Ba8O(O2)7 (C2/m); DD-RSH-CAM with spin-orbit coupling; computed excess of the least direct gap over the band gap by DD-RSH-CAM 0.00 eV
La5RhTe4 (P4/nmm); r2SCAN+rVV10, harmonic; lowest optical phonon at Γ (negative if imaginary) by r2SCAN 16 cm⁻¹; highest phonon at Γ without the LO shift by r2SCAN 154 cm⁻¹; lowest phonon among the waves that double the cell (negative if imaginary) by r2SCAN -32 cm⁻¹; most imaginary phonon (negative, or 0 if there is none) by r2SCAN -32 cm⁻¹; top of the phonon spectrum by r2SCAN 154 cm⁻¹
diindium trisulfide (In2S3) (Pbcn); PBEsol; density 5.09 g/cm³; vs observed: In2S3 (I41/amd): density 4.63 g/cm³
Hf2Zr6N (0001) (P-3m1); r2SCAN; surface energy 2.02 J/m²
MnPd3 (0001) (P6_3/mmc); r2SCAN; surface energy 1.49 J/m²
Zr2TiN4 (Fd-3m); r2SCAN; computed band gap 0.79 eV
Na2S·5H2O (Cmcm); r2SCAN; density 1.62 g/cm³; energy above competing phases -8 meV/atom; cohesive energy 3.48 eV/atom; vs observed: density 1.58 g/cm³
Sr2Ca2Be3(SO4)F12 (P1); HSE06; computed band gap 8.50 eV
BaIrIn4 (101) (Pmma); r2SCAN; surface energy 0.85 J/m²
CsTa9GaTe4 (P4/mmm); r2SCAN; volume 24.2 Å³ per atom
K2Y4(CN2)7 (C2/m); r2SCAN; magnetic moment 0.00 μB per atom
ThGe2 (Cmcm); RPBE; adsorption energy of H by RPBE -0.31 eV
MoSb2S (P2_1/m); r2SCAN; formation energy -0.33 eV per atom
NiCo3Ge6Te6 (11-20) (R-3); r2SCAN; work function 4.71 eV
FeAsO3 (Pnma); r2SCAN+U; computed least direct gap 1.13 eV
Sr4CuFeGe2O12 (P4/mmm); r2SCAN; formation energy -2.17 eV per atom
calcite CaCO3 (R-3c); r2SCAN; formation energy -2.43 eV per atom; vs observed: formation enthalpy -1207 kJ/mol (marble (calcite), 298 K)
SrPtO3 (R-3); HSE06; computed least direct gap 3.07 eV
Ta7Ru16Al9 (Fm-3m); r2SCAN; density 11.29 g/cm³; energy above competing phases 9 meV/atom; cohesive energy 6.71 eV/atom; states at Fermi level 0.34 per eV per atom
Cs2Ba (P6_3/mmc); r2SCAN+rVV10; density 2.53 g/cm³; energy above competing phases 78 meV/atom; cohesive energy 1.18 eV/atom; states at Fermi level 0.79 per eV per atom
LuGeSe3 (P21/c); HSE06+D3; volume 23.2 Å³ per atom
MgPtTe (F-43m); r2SCAN+rVV10; volume 21.1 Å³ per atom
MoFeSn (331) (F-43m), spin-paired calculation; r2SCAN (remark: may be polar); surface energy 2.36 J/m²
InBO3 (P63/m); r2SCAN; volume 10.7 Å³ per atom; vs observed: InBO3 (R-3c): volume 10.36 Å³/atom (296 K, diffraction)